Simulation summary

Calculations on Mg3Pd3As4 in P-43m (on the lattice of Mg3Cu3As4) with revTPSS yield a N(E) within ~0.2 eV of E_F of 0.480 states/eV per atom. With PBEsol, we obtain for a free-standing 2D crystal of TaSnSe₄ (both in-plane lattice constants changed by -1%) a N(E) within ~0.2 eV of E_F of 0.434 states/eV per atom. With PBE, we obtain for TiRuO3 in R3c a lattice parameter a of 4.876 angstrom, a c-axis length of 15.16 angstrom, a calculated density of 6.285 g/cm^3 and a ⟨d_NN⟩ of 1.981 angstrom. Calculations on a sheet of BiSbI6 (+2% uniaxial strain along a shortest lattice vector) with LDA (remark: doubtful) yield a hole effective mass (harmonic mean over directions) of 3.016 m₀. Calculations on gallium monophosphide in R3̄m (P = 8 GPa) with MACE-MPA-0 (machine-learned potential) yield a cell volume per atom of 19.0 Å^3/atom. Experimentally, GaP (F-43m) at ambient pressure has a volume of 20.24 Å³/atom (diffraction). Calculations on BaTiNi2Sb2 in R3m (-1% uniaxial strain along [0001]) with PBEsol yield a N(E) within ~0.2 eV of E_F of 0.398 states/eV per atom, a strain energy E_s of 0.640 meV atom⁻¹ and a σ_uniaxial (tensile > 0) of -0.788 GPa. With LDA (VWN), we obtain for cubic CsPbBr3 in Pm-3m a conduction-band effective mass of 0.19 m₀. Calculations on Mg₂ZnO₃ in I4/mmm ((001) plane strained biaxially by +0.75%) with PBEsol (remark: without LO-TO splitting) yield a highest optical phonon frequency at Γ of 560 1/cm. With HSEsol, we obtain for Ag3CuI4 in R-3m a calculated direct band gap of 1.503 eV. With PBEsol, we obtain for TaTi₃Zn₂Si₂ in C2/m a cell volume per atom of 14.6 Å^3/atom. Calculations on CaTaO₃ in I4/mcm with LDA yield a heat of formation of -3.35 eV per atom. Calculations on SiGe in P6₃mc ((0001) plane strained biaxially by -1.5%) with PBEsol yield a cell volume per atom of 20.9 Å^3/atom. With PBE, we obtain for ScAl₂BN₄ in Pm (keeping the GaAl₂BN₄ lattice) (remark: doubtful) a hole effective mass (harmonic mean over directions) of 3.808 m₀. With r2SCAN+D3(BJ), we obtain for trigonal tellurium ((0001) plane strained biaxially by -0.8%) a calculated bandgap of 0.25 eV. Experiment gives unstrained Te (hexagonal, P3121) a band gap of 0.34 eV. Calculations on Ti₂NbVO₈ in Cmm2 (P = 3 GPa) with RPBE yield a N(E) within ~0.4 eV of E_F of 0.377 states/eV per atom, a spin polarization P close to the Fermi level of 78.46 % and a maximum local spin moment of 1.464 μB. With PBE, we obtain for ZrTiSi₂ in Pmc2₁ (+1% axial strain in the [001] direction) a N(E) within ~0.2 eV of E_F of 0.313 states/eV per atom. With PET-OMat-S (machine-learned potential), we obtain for InGa2Sb2As in Imm2 a shear modulus (VRH average) of 26.27 GPa, a Young's modulus (Voigt–Reuss–Hill average) of 66.06 GPa, a ν (Hill average) of 0.258, an estimated Vickers hardness (empirical correlation) of 3.966 GPa, a polycrystalline P-wave velocity of 3.887 km/s and a transverse wave speed c_T in a polycrystalline solid of 2.221 km/s. With PBEsol, we obtain for ZrNb4C2N3 in R3m (+1.6% biaxial strain in the (0001) plane) a cell volume per atom of 11.2 Å^3/atom. With PBE, we obtain for PtPd2NiSi4 in Pm (+1.5% biaxial strain in the (001) plane, other dimensions held) a ⟨d_NN⟩ of 2.409 angstrom, a d_min(Ni–first shell) of 2.376 angstrom and a maximum distance from Ni to its first-shell neighbors of 2.537 angstrom. Calculations on TaNb₂N₃ in Cmcm (Cmcm atomic arrangement with 44% mixed pairs) with MACE-MPA-0 (machine-learned potential) yield an E − E(Amm2 ordering) of -4.755 meV atom⁻¹. Calculations on L12 AuCu₃ in Pm3̄m with r2SCAN yield a cell volume per atom of 13.0 Å^3/atom. Experimentally, it has a volume of 13.08 Å³/atom (diffraction). Calculations on Sr2PbTiO6 in P4mm with LAK yield a conduction-band effective mass of 0.36 m₀. Calculations on B₂NP in P3m1 (+2% axial strain in the [0001] direction) with PET-OMat-S (machine-learned potential) yield a lowest zone-centre optic mode frequency (negative when imaginary) of 258.4 1/cm. Calculations on CsLuMn₂O₆ in P6̄m2 (P = 1.5 GPa) with PBE yield a net magnetization of 0.59 μ_B/atom. Calculations on Ge₇Si₃ in R3m (-2% axial strain in the [112̄0] direction) with PBEsol yield a strain energy E_s of 3.862 meV atom⁻¹ and a σ_uniaxial (tensile > 0) of -2.829 GPa. With PBE+U, we obtain for Ca₄Fe₆O₁₃ in Fmm2 a net magnetization of 0.00 μ_B/atom. With PET-OMat-S (machine-learned potential), we obtain for Li₂Co₃NbO₈ in P6₃mc (-1.2% axial strain in the [112̄0] direction) a strain energy E_s of 0.816 meV atom⁻¹ and a σ_uniaxial (tensile > 0) of -2.313 GPa. Calculations on Zn₂GaSi in Fm3̄m with PBE yield a cell volume per atom of 16.8 Å^3/atom. Calculations on niobium monophosphide in I4₁md with PBE yield a cell volume per atom of 16.0 Å^3/atom. With RPBE, we obtain for Cu3Au-type ZrIr₃ a cell volume per atom of 15.9 Å^3/atom. Experimentally, ZrIr3 (Pm-3m) has a volume of 15.29 Å³/atom (diffraction). Calculations on Ga₂InN₃ in R3 (+1.6% [0001] uniaxial strain, lateral dimensions fixed) with HSE06@PBE yield a calculated bandgap of 1.78 eV. With PBE0@PBE, we obtain for Al₂PAs in P3m1 (keeping the Ga₂PAs lattice) a calculated direct band gap of 3.444 eV.